According to DFT-PBEsol, a neutral Ru vacancy defect (v_Ru) (next to 4 Nb and 8 Ru) in Ru₆NbTa (P4/mmm) (32-atom host supercell) has a mean outward relaxation of the nearest neighbours around the defect of -0.009 Å and a displacement d_max of the most displaced host atom of 0.028 Å.
According to DFT-r2SCAN, SnGe(100) surface (Pmna) (H-passivated thin film, t = 6.4 Å) has a γ (relative to bulk and molecular H₂) of 0.344 J/m^2.
At the DFT (LDA) level, a neutral Te vacancy defect (v_Te) (next to 3 Hf) in TiHfTe₄ (P-3m1) (pure-element reservoirs, 24-atom supercell) (remark: doubtful: it includes the strain energy of another functional's geometry) shows an E_f of 3.24 eV.
At the DFT-r2SCAN level, Bi on the Si site (Bi_Si) (site 4 of 4) in IrTi₃Si₄ (Pm) (12.5% Bi substitution) shows a length of lattice vector a of 5.021 Å, a b of 3.821 Å, a c-axis lattice parameter of 6.512 Å, an average distance from the dopant site to its 9 nearest neighbors of 2.923 Å and a ΔV/V (per-atom volumes) of 8.633 %.
According to DFT-PBEsol, the (001) surface of CoB (cobalt monoboride) (Pnma) (thickness t = 7.8 Å) has a mean nearest-neighbour distance of 1.905 Å, a z_max − z_min of the slab's atomic positions of 6.559 Å and a minimum nearest-neighbour distance of 1.736 Å.
According to PET-OMAD-S (machine-learned potential), a neutral Te vacancy defect (v_Te) (site 1 of 2) in Zn₆Te₅Se (P31m) (pure-element reservoirs, 36-atom supercell) has an E_f of 3.08 eV.
According to MACE-MPA-0 (machine-learned potential), PtPdSi₂ (Pmc2₁) has a formation energy of -0.62 eV atom⁻¹.
According to DFT-r2SCAN, SnHfO₄ (P2₁/c) has a length of lattice vector a of 5.777 Å, a b of 4.790 Å, a c-axis lattice parameter of 5.762 Å, a theoretical density of 8.128 g cm⁻³, a mean nearest-neighbour distance of 2.064 Å and a β (conventional cell) of 112.2 deg.
According to DFT-PBE, a 2D sheet of MoWSe₄ (Pmmn) (2 monolayers) has a computed E_g of 1.16 eV. As measured, Mo0.5W0.5Se2 (monolayer, P63/mmc) has an optical gap of 1.57 eV (monolayer, 300 K, photoluminescence).
According to optB88-vdW, InSc₃N₄(010) surface (C2/m) (thickness t = 8.1 Å) (remark: doubtful: it includes the strain energy of another functional's geometry) has a surface energy of 2.71 J/m^2.
According to DFT-PBE, a neutral Y vacancy defect (v_Y) in NbYC₂ (R-3m) (pure-element reservoirs, 28-atom supercell) has an E_f of 6.45 eV.
At the DFT (LDA) level, Ca₄Te₃Se (Pm-3m) shows a formation energy of -1.81 eV atom⁻¹.